Calculated properties

* Co3PtSi4 (#146): r2SCAN volume 11.5 Å³/atom
* Sn3Cd2HgTe6 (#156): PBEsol volume 38.6 Å³/atom
* 1T-PdS2: rVV10 volume 18.3 Å³/atom; vs experimental value: PdS2 (Pbca): volume 18.99 Å³/atom (diffraction)
* TiPdNiAl (#216): HSE06 volume 13.8 Å³/atom
* IrNi2InB (#123): optB86b-vdW volume 12.8 Å³/atom
* Sr2As (#139): HSE06 volume 33.3 Å³/atom
* AuSn2Sb (#160): PET-OMAD-S (machine-learned potential) volume 25.7 Å³/atom
* Hf3TiPd2 (#99), -2.4% biaxial strain in the (001) plane: r2SCAN volume 18.3 Å³/atom
* Ir3Rh (#123): LDA volume 13.7 Å³/atom
* TiSn2Se6 (C2/m), -1% biaxial strain in the (001) plane: rVV10 volume 25.4 Å³/atom
* Ba2SnGe (#38), +1.5% biaxial strain in the (001) plane: PBEsol volume 35.6 Å³/atom
* TiPtNiAl (#216): r2SCAN volume 13.9 Å³/atom